Simulation summary

Q: What does r2SCAN+rVV10 give for triclinic RbBiSn$_{2}$Cl$_{8}$ (No. 2)?
A: The mean atomic volume is 31 Å3/atom.

Task: estimate the DFT-r2SCAN result for monoclinic Ag$_{2}$BiScS$_{4}$ (No. 10).
Answer: E$_{g}$ (r2SCAN, no SOC) 1.12 eV

Q: What does r2SCAN+rVV10 give for monoclinic C$_{18}$H$_{4}$N$_{2}$O$_{4}$ (No. 14)?
A: The shortest C–H bond length is 1.08 Å, the shortest C–N bond length is 1.16 Å, the shortest C–O bond length is 1.21 Å and the smallest carbon–carbon separation d$_{min}$ is 1.39 Å.

Task: estimate the DFT-r2SCAN result for tetragonal Pd$_{4}$Pt$_{4}$Bi (No. 139).
Answer: Pd 4d electron count per atom (filled states) 9.3, centroid of the occupied Pd 4d PDOS (E$_{F}$ = 0) -2.66 eV, Pt 5d electron count per atom (filled states) 9.0, centroid of the occupied Pt 5d PDOS (E$_{F}$ = 0) -3.00 eV, Bi 6s electron count per atom (filled states) 1.7 and centroid of the occupied Bi 6s PDOS (E$_{F}$ = 0) -11.41 eV

Experiment gives Rb2SnCl6 (Fm-3m) a volume of 28.94 Å³/atom (diffraction).
Task: estimate the r2SCAN+rVV10 result for cubic Rb$_{2}$SnCl$_{6}$ (No. 225).
Answer: mean atomic volume 28 Å3/atom

Q: What does DFT-r2SCAN give for hexagonal MgPtIn (No. 189)?
A: The shortest Pt–In bond length is 2.72 Å and the shortest Mg–Pt bond length is 2.91 Å.

Task: estimate the DFT-r2SCAN result for Sc2IrCuIn4 (Amm2).
Answer: Sc 3d electron count per atom (filled states) 1.8, centroid of the occupied Sc 3d PDOS (E$_{F}$ = 0) -1.80 eV, Ir 5d electron count per atom (filled states) 8.2, centroid of the occupied Ir 5d PDOS (E$_{F}$ = 0) -2.57 eV, Cu 3d electron count per atom (filled states) 9.7 and centroid of the occupied Cu 3d PDOS (E$_{F}$ = 0) -3.51 eV

Task: estimate the DFT-r2SCAN result for orthorhombic Zr$_{2}$TaAl (No. 47).
Answer: ε″ (interband, 0.5 eV) 36, ε″ (interband, 0.75 eV) 32, ε″ (interband, 1 eV) 28, ε″ (interband, 1.25 eV) 32, ε″ (interband, 1.5 eV) 29 and ε″ (interband, 2 eV) 25

Q: What does r2SCAN+rVV10 shifted to the HSE06 gap give for orthorhombic Na$_{2}$LiI$_{2}$Br (No. 36)?
A: The refractive index n$_{a}$ at 589 nm is 1.85, the refractive index along the b axis at 589 nm is 1.84 and the refractive index along the c axis at 589 nm is 1.84.

Q: What does DFT-r2SCAN give for cubic Ba$_{2}$RhAuZn$_{6}$ (No. 225)?
A: The shortest Rh–Zn bond length is 2.40 Å, the shortest Au–Zn bond length is 2.51 Å and the shortest Ba–Zn bond length is 3.47 Å.

Q: What does r2SCAN+rVV10 give for Cs2KTlCl4 (P2/m)?
A: The Cs 5p electron count per atom (filled states) is 6.0, the barycentre of the filled part of the Cs 5p band referenced to the valence band edge E$_{v}$ is -6.87 eV, the K 3p electron count per atom (filled states) is 6.0, the barycentre of the filled part of the K 3p band referenced to the valence band edge E$_{v}$ is -11.87 eV, the Tl 6s electron count per atom (filled states) is 1.9 and the barycentre of the filled part of the Tl 6s band referenced to the valence band edge E$_{v}$ is -2.97 eV.

Q: What does DFT-r2SCAN give for tetragonal BaPtCm$_{2}$O$_{5}$ (No. 127)?
A: The mean atomic volume is 15 Å3/atom.

Task: estimate the DFT-r2SCAN result for cubic YbAs (No. 225).
Answer: reflectance at 450 nm 28 %, reflectance at 550 nm 29 %, reflectance at 633 nm 29 % and reflectance at 650 nm 30 %

Q: What does DFT-r2SCAN give for NaLiInF5 (C2/c)?
A: The shortest Li–F bond length is 1.84 Å, the shortest In–F bond length is 2.06 Å and the shortest Na–F bond length is 2.31 Å.

Q: What does DFT-r2SCAN give for tetragonal ScTi$_{4}$Zn$_{5}$ (No. 123)?
A: The Drude plasma energy ħΩ_p is 2.21 eV, the rms band velocity at the Fermi level is 2.96 ×10⁵ m/s, the ρ$_{0λ}$ product is 31.9 ×10⁻¹⁶ Ω m², the minimum unscreened plasma frequency is 1.79 eV, the Drude plasma energy (maximum over directions) is 2.39 eV and the ρλ product along the best axis is 27.1 ×10⁻¹⁶ Ω m².

Q: What does r2SCAN+rVV10 give for rhombohedral Bi$_{2}$AsS (No. 166)?
A: The average Bader volume per Bi atom is 25.7 Å^3, the average Bader volume per As atom is 26.1 Å^3 and the average Bader volume per S atom is 25.6 Å^3.